Simulation summary

Formula, Space group, System, Theory, Remark, Workfunction [eV], expt.
Ge2Si3C3Sn2(11-20) surface, R3m, 5.4-Å-thick slab, r2SCAN, -, 4.89, -
CoNiB(0 1 0) surface, Ima2, 4.9-Å-thick slab, PBEsol, -, 4.43, -
In, -, "(001) film, about 11 Å thick, with Al for the outermost In", PBEsol, doubtful, 4.37, -
TaSe2, P63/mmc, "sheet, 3 layers", PBE+D3(BJ), -, 5.41, "TaSe2 (P63/mmc): work function 5.5 eV (film, 4 layers, in-situ ultraviolet photoemission)"
RuCoSi2(1 0 0) surface, P2_1, 9.2-Å-thick slab, PBE, -, 4.41, -
hcp Hf(11-20) surface, -, 9.6-Å-thick slab, PBE, -, 3.18, "Hf (hcp, P63/mmc): work function 3.9 eV (photoemission)"
RbSmS2, R-3m, "(11-20) surface, 6.2 Å film", PBEsol, -, 3.75, -
ZrSiSe(1 0 0) surface, P4/nmm, 3.6-Å-thick slab, PBEsol, -, 4.65, -
AgCu(0 0 1) surface, C2/m, 12.9-Å-thick slab, r2SCAN, -, 4.31, -
Y2Pd2Pb(1 0 0) surface, P4/mbm, 7.7-Å-thick slab, vdW-DF-cx, -, 2.79, -
SnMoS4, Cm, "sheet, 1 layer", PBE+D3(BJ), -, 5.87, -
BaCuSbF(1 0 0) surface, P4/nmm, 9.0-Å-thick slab, PBE, -, 3.78, -